{"formula": "HgZn5S5Se", "sg": "P3m1", "xc": "DFT (LDA)", "volume [A^3/atom]": 20.1}
{"formula": "CeCuPb", "sg": "P63/mmc", "xc": "SevenNet-0 (machine-learned potential)", "volume [A^3/atom]": 24.4}
{"formula": "LaZnAlGaPb", "sg": "P4mm", "xc": "DFT-PBEsol", "volume [A^3/atom]": 22.3}
{"formula": "Al2AgCu4", "sg": "R3m", "xc": "SevenNet-0 (machine-learned potential)", "volume [A^3/atom]": 13.8}
{"formula": "K2HfHF5", "sg": "Amm2", "xc": "DFT-PBEsol", "volume [A^3/atom]": 13.2}
{"formula": "Ni3AgSn2Sb", "sg": "Cm", "case": "at 4 GPa", "xc": "DFT (r2SCAN)", "volume [A^3/atom]": 16.7}
{"formula": "ordered Cd0.5Zn0.5Se0.5Te0.5", "sg": "R3m", "xc": "hybrid DFT (HSE06)", "volume [A^3/atom]": 29.0}
{"formula": "VRh3", "sg": "Pm-3m", "xc": "MS-PBEl", "volume [A^3/atom]": 13.4, "measured": "volume 13.66 Å³/atom (diffraction)"}
{"formula": "Au2CuSn4", "sg": "C2/m", "case": "at 2 GPa", "xc": "DFT (r2SCAN)", "volume [A^3/atom]": 22.0}
{"formula": "Ba2YBiO2Te3", "sg": "Cm", "xc": "DFT (r2SCAN)", "volume [A^3/atom]": 30.1}
{"formula": "MnCo5Ga6", "sg": "Cmmm", "xc": "DFT (r2SCAN)", "remark": "doubtful", "volume [A^3/atom]": 12.1}
{"formula": "Pb2SrCaS4", "sg": "P2/m", "xc": "DFT (r2SCAN)", "volume [A^3/atom]": 26.2}
{"formula": "BaMgCdGa2", "sg": "F222", "xc": "PET-OMat-S (machine-learned potential)", "volume [A^3/atom]": 26.0}
{"formula": "CdHgZn3Se5", "sg": "Imm2", "case": "+1% biaxial strain in the (001) plane", "xc": "DFT-PBEsol", "volume [A^3/atom]": 24.9}
{"formula": "Ru3Co2", "sg": "I4/mmm", "case": "+1.2% uniaxial strain along [001]", "xc": "DFT-PBEsol", "volume [A^3/atom]": 12.2}
{"formula": "Rh6FeIr", "sg": "P-3m1", "xc": "DFT (r2SCAN)", "volume [A^3/atom]": 13.7}
{"formula": "K5AgO2Se", "sg": "P4/mmm", "case": "ε_[001] = +1%, uniaxial", "xc": "hybrid DFT (HSE06)", "volume [A^3/atom]": 28.8}
{"formula": "MgAg2GeTe4", "sg": "I-42m", "xc": "hybrid DFT (HSE06)", "volume [A^3/atom]": 32.1}
{"formula": "CsAlTe2", "sg": "Immm", "case": "at 8 GPa", "xc": "DFT-PBEsol", "volume [A^3/atom]": 29.7}
{"formula": "In3S4", "sg": "Fd-3m", "xc": "OFR2", "volume [A^3/atom]": 23.8, "measured": "volume 22.02 Å³/atom (diffraction)"}
{"formula": "Mg4Zn2S3Te3", "sg": "P3m1", "case": "at 3 GPa", "xc": "DFT (r2SCAN)", "volume [A^3/atom]": 25.0}
{"formula": "LiAgCu4Ga2S8", "sg": "Amm2", "case": "biaxial ε_∥ = +1%, (010) plane", "xc": "DFT (r2SCAN)", "volume [A^3/atom]": 19.0}
{"formula": "Nb3SnC", "sg": "Cmcm", "case": "biaxial ε_∥ = +3%, (100) plane", "xc": "DFT (r2SCAN)", "volume [A^3/atom]": 16.7}
{"formula": "ordered CsAl0.5Ga0.5C2O6", "sg": "P-1", "xc": "DFT-PBEsol", "volume [A^3/atom]": 13.3}
{"formula": "Sn3As2Se6", "sg": "P-31m", "xc": "MACE-MPA-0 (machine-learned potential)", "volume [A^3/atom]": 27.5}
{"formula": "KLiZnO2", "sg": "C2/m", "case": "ε_[001] = +3.6%, uniaxial", "xc": "DFT-PBEsol", "volume [A^3/atom]": 12.9}
{"formula": "ordered MgAs0.5Sb1.5", "sg": "Cmc21", "xc": "DFT-PBEsol", "volume [A^3/atom]": 32.0}
{"formula": "PtCuZn4", "sg": "C2/m", "xc": "PET-OMAD-S (machine-learned potential)", "volume [A^3/atom]": 13.3}
{"formula": "Cs2MnF4", "sg": "I4/mmm", "xc": "DFT (r2SCAN)", "volume [A^3/atom]": 19.7}
{"formula": "ordered Ga0.25Al0.75P0.5Sb0.5", "sg": "Amm2", "case": "ε_[001] = -1%, uniaxial", "xc": "DFT-PBEsol", "volume [A^3/atom]": 24.3}
{"formula": "B1 TiC", "xc": "DFT (r2SCAN)", "volume [A^3/atom]": 10.2, "measured": "volume 10.13 Å³/atom (diffraction)"}
{"formula": "ordered Rb0.8Li0.2I", "sg": "Immm", "xc": "DFT (r2SCAN)", "volume [A^3/atom]": 45.9}